{"compound": "BiSbSe3", "space_group": "Cc", "method": "DFT-PBEsol", "cell length a [angstrom]": 10.50, "lattice parameter b [angstrom]": 7.449, "c lattice constant [angstrom]": 7.257, "calculated density [g/cc]": 7.001, "nearest-neighbor distance averaged over all atoms [angstrom]": 2.717, "β (conventional cell) [degrees]": 108.3}
{"compound": "Si5GeC4", "space_group": "Imm2", "system": "+1% [100] uniaxial strain", "method": "DFT-r2SCAN", "cell length a [angstrom]": 3.190, "lattice parameter b [angstrom]": 16.42, "c lattice constant [angstrom]": 4.581, "calculated density [g/cc]": 3.613, "nearest-neighbor distance averaged over all atoms [angstrom]": 1.945, "minimum first-shell coordination distance d_min of C [angstrom]": 1.891}
{"compound": "SbPOCl8", "space_group": "Pnma", "system": "at 0.5 gigapascals", "expt.": "SbPOCl8 (Pnma): a = 16.42, b = 8.06, c = 8.93 Å (diffraction, on the paper's own axes)", "method": "r2SCAN+D3(BJ)", "cell length a [angstrom]": 16.06, "lattice parameter b [angstrom]": 7.880, "c lattice constant [angstrom]": 8.726, "calculated density [g/cc]": 2.720, "nearest-neighbor distance averaged over all atoms [angstrom]": 2.074, "minimum first-shell coordination distance d_min of Sb [angstrom]": 2.162}
{"compound": "Pb3O4 (trilead tetraoxide)", "space_group": "Pbam", "system": "(001) in-plane biaxial strain of -1%", "expt.": "unstrained Pb3O4 (P42/mbc): density 9.1 g/cm³ (298 K)", "method": "DFT-HSE06", "cell length a [angstrom]": 7.071, "lattice parameter b [angstrom]": 9.846, "c lattice constant [angstrom]": 3.450, "calculated density [g/cc]": 9.480, "nearest-neighbor distance averaged over all atoms [angstrom]": 2.203, "minimum first-shell coordination distance d_min of Pb [angstrom]": 2.135}
{"compound": "W2Ru5Ir", "space_group": "Amm2", "method": "DFT-r2SCAN", "cell length a [angstrom]": 4.346, "lattice parameter b [angstrom]": 5.476, "c lattice constant [angstrom]": 9.479, "calculated density [g/cc]": 15.68, "nearest-neighbor distance averaged over all atoms [angstrom]": 2.681}
{"compound": "Sc3UCo6Ge2", "space_group": "P3m1", "system": "(0001) in-plane biaxial strain of +2%", "method": "DFT-r2SCAN", "cell length a [angstrom]": 5.148, "c lattice constant [angstrom]": 7.454, "calculated density [g/cc]": 8.460, "nearest-neighbor distance averaged over all atoms [angstrom]": 2.489, "minimum first-shell coordination distance d_min of Co [angstrom]": 2.367, "longest center-to-vertex distance in the Co coordination polyhedron [angstrom]": 2.982}
{"compound": "MnC18N5H16O4", "space_group": "P-1", "system": "+1.5% uniaxial strain along [001]", "method": "r2SCAN+rVV10", "cell length a [angstrom]": 6.172, "lattice parameter b [angstrom]": 6.489, "c lattice constant [angstrom]": 11.92, "calculated density [g/cc]": 1.684, "nearest-neighbor distance averaged over all atoms [angstrom]": 1.175, "minimum first-shell coordination distance d_min of O [angstrom]": 1.310}
{"compound": "GeSnS2Te2", "space_group": "P-3m1", "method": "r2SCAN+rVV10", "cell length a [angstrom]": 3.747, "c lattice constant [angstrom]": 12.46, "calculated density [g/cc]": 5.599, "nearest-neighbor distance averaged over all atoms [angstrom]": 2.712}